Cd2HgTe3 [I-4m2]
functional: GGA-PBEsol
volume: 34.1 Å³ per atom

COV2 [R-3m], biaxially strained by +2% in the (0001) plane
functional: GGA-PBEsol
density of states at the Fermi level: 0.556 states/eV per atom
mean Fermi velocity: 3.799 10⁵ m/s
energy relative to the unstrained cell: 10.89 meV/atom
mean in-plane stress, positive in tension: 9.607 GPa

tetragonal bismuthyl chloride
functional: PET-OMat-S+D3(BJ) (machine-learned potential)
volume: 18.6 Å³ per atom
lab value: volume 18.49 Å³/atom (293 K, diffraction)

ordered Ba0.5Sr0.5O [R-3m], (0001)-plane biaxial strain: -4.5%, cell clamped out of plane
functional: PBEsol+D3(BJ)
mean electron effective mass: 0.48 electron masses

Sr2HfZrO6 [I4/m], -3% biaxial strain in the (110) plane
functional: MACE-MPA-0+D3(BJ) (machine-learned potential)
energy relative to the unstrained cell: 31.11 meV/atom
mean in-plane stress, positive in tension: -12.55 GPa

ReRu [R-3m]
functional: r2SCAN meta-GGA
remark: doubtful: it includes the strain energy of another functional's geometry
energy relative to the P3m1 structure: 120.6 meV/atom

ordered Ge0.1Si0.9 [R3m], biaxially strained by +3% in the (0001) plane
functional: GFN1-xTB (tight binding)
calculated band gap: 0.37 eV

C2PbSi [R3m]
functional: GGA-PBEsol
density: 7.701 g/cm³
mean distance to the nearest neighbour: 1.969 Å
lattice constant a: 3.388 Å
lattice constant c: 16.87 Å
mean distance from the Pb site to its 4 nearest neighbours: 2.206 Å